First-principles data

HSEsol predicts that ZnHg2S3(010) in Cmc2_1 (film thickness 10.5 Å) has a calculated smallest direct gap of 1.715 eV.

PBEsol gives SnBaS3(010) in Pnma (film thickness 7.9 Å) a calculated smallest direct gap of 1.151 eV.

HSE06 predicts that CaKRbH4(100) in I4mm (film thickness 8.8 Å) has a calculated smallest direct gap of 4.110 eV.

HISS gives AgZn2GaS4 in I-42m a calculated smallest direct gap of 3.188 eV.

HSE12s predicts that Mg3BN3(110) in P4/mmm (film thickness 10.9 Å) has a calculated smallest direct gap of 1.892 eV.

HISS+SOC gives a (110) slab of ScRbCs2F6 (film thickness ~13 Å, plane indexed on the ordered lattice) a calculated smallest direct gap of 8.316 eV.

LDA gives the (10-10) surface of NiAs-type BaO in P63/mmc (16.2 Å film) a calculated smallest direct gap of 1.159 eV. Experimentally, bulk BaO (NaCl type, Fm-3m) has a smallest direct gap of 3.98 eV (single crystal, 2 K, direct gap at X point).

PBEsol gives SnBa2Te3(11-20) in P-3m1 (film thickness 7.1 Å) a calculated smallest direct gap of 0.602 eV.

HSE06 predicts that Ga6P5As(10-10) in P31m (film thickness 17.4 Å) has a calculated smallest direct gap of 2.228 eV.

HISS gives ordered Cd0.8Zn0.2S(11-20) in R3m (film thickness 6.1 Å) a calculated smallest direct gap of 3.261 eV.

PBEsol predicts that CaCdPH in P63mc has a calculated smallest direct gap of 1.461 eV.

TASK gives WSSe in Pm a calculated smallest direct gap of 1.803 eV. In the lab, WSSe (alloy, P63/mmc) shows an optical gap of 1.77 eV (1 layer, micro-photoluminescence peak).

HSE06+D3(BJ) gives a nanosheet of Mo3W2S9Se in Cm (2-layer) a calculated smallest direct gap of 2.048 eV and a hole conductivity effective mass (directional harmonic mean) of 0.932 m_e.

r²SCAN gives ordered Rb0.8K0.2H in R-3m a calculated smallest direct gap of 3.390 eV.

HSE06 gives the (11-20) surface of Pb3SnS3Se in R3m (8.4 Å film) a calculated smallest direct gap of 1.823 eV.

HSE12 gives Zn5SSe3Te(11-20) in R3m (film thickness 8.0 Å) a calculated smallest direct gap of 3.023 eV.

rev-vdW-DF2 gives MoWSTe3 in P2_1/m a calculated smallest direct gap of 0.926 eV.

HSE12 gives Rb2Te5(001) in C2/m (film thickness 10.2 Å) a calculated smallest direct gap of 1.493 eV.

PBEsol predicts that the (100) surface of In3Al2P4As in C2 (9.1 Å film) has a calculated smallest direct gap of 0.896 eV.

HSE06 predicts that the (010) surface of Mg2Cd2HgS5 in Cm (8.2 Å film) has a calculated smallest direct gap of 2.988 eV.

HSE06 gives the (100) surface of Sr2Ca2SbBiO in I4mm (9.5 Å film) a calculated smallest direct gap of 0.427 eV.

HSE06 gives CoRaN3(010) in C2/m (film thickness 4.5 Å) a calculated smallest direct gap of 0.976 eV.

HISS predicts that a nanosheet of Bi2Se2Te in R3m (2-layer) has a calculated smallest direct gap of 1.009 eV. In experiments on bulk Bi2Se2Te (alloy, R-3m), the band gap is 0.25 eV (ARPES at 10-80 K).

r²SCAN predicts that B3N2As in I-4m2 has a calculated smallest direct gap of 1.408 eV.

HSE06 predicts that AgSrTeF(100) in P4/nmm (film thickness 6.4 Å) has a calculated smallest direct gap of 1.165 eV.

SG4 gives the (11-20) surface of KAcSeTe in R3m (4.6 Å film) a calculated smallest direct gap of 2.534 eV.

HSE06 gives Zn3MgSe3Te(11-20) in P3m1 (film thickness 10.3 Å) a calculated smallest direct gap of 2.573 eV.

HSE06 gives In5N2PAs2(100) in Imm2 (film thickness 5.9 Å) a calculated smallest direct gap of 1.478 eV.

HSE06 predicts that the (110) surface of Y3CuO6 in P-1 (8.6 Å film) has a calculated smallest direct gap of 2.346 eV.

r2SCAN+rVV10+SOC predicts that a nanosheet of NbPo2H in R3m (2-layer) has a calculated smallest direct gap of 1.036 eV.

vdW-DF3-opt2 predicts that BSi2P in I-42d has a calculated smallest direct gap of 0.348 eV.

r2SCAN+rVV10 gives a nanosheet of TiHfS2Se2 in Pm (1-layer) a calculated smallest direct gap of 0.420 eV.